scheelite-type SrMoO₄, +1.5% biaxial strain in the (100) plane
functional: r2SCAN
calculated VBM–CBM gap: 4.1 eV

Ta₄CuAg₂ (space group Cmmm)
functional: HSE06
calculated VBM–CBM gap: 0.0 eV

Mn₆SiGe₂ (space group P6̄2m)
functional: HSE06
calculated VBM–CBM gap: 0.0 eV

Cs₂Pb₂BrCl₅ (space group Cm)
functional: r2SCAN
calculated VBM–CBM gap: 3.5 eV

AlSb (space group P4₂/mnm), -1% uniaxial strain along [110]
functional: r2SCAN
calculated VBM–CBM gap: 1.0 eV
measured: unstrained AlSb (zincblende, F-43m): band gap = 1.63 eV

LuPO₄ (space group P4/nbm)
functional: PBEsol
calculated VBM–CBM gap: 4.5 eV
measured: LuPO4 (I41/amd): band gap = 8.27 eV (approximate value)

Cs2ScCl5 (space group P4/mmm)
functional: WC
calculated VBM–CBM gap: 3.4 eV

HfSeS (space group P3m1)
functional: HSE03
calculated VBM–CBM gap: 1.3 eV

Rb₂InBiI₆ (space group R3̄)
functional: revM06
calculated VBM–CBM gap: 2.9 eV

Hf₃N₄ (space group C2/m)
functional: LDA
calculated VBM–CBM gap: 0.9 eV
measured: Hf3N4 (I-43d): band gap = 1.8 eV (at an unstated temperature, by x-ray absorption and emission)

CaF2-type PtGa₂, +2% uniaxial strain along [001]
functional: rVV10
calculated VBM–CBM gap: 0.0 eV
measured: unstrained PtGa2 (CaF2 type, Fm-3m): band gap = 0 eV (a metal, no gap)

PtGa (space group P6₃/mmc)
functional: PBEsol
calculated VBM–CBM gap: 0.0 eV
measured: PtGa (B20, P213): band gap = 0 eV (a metal, no gap)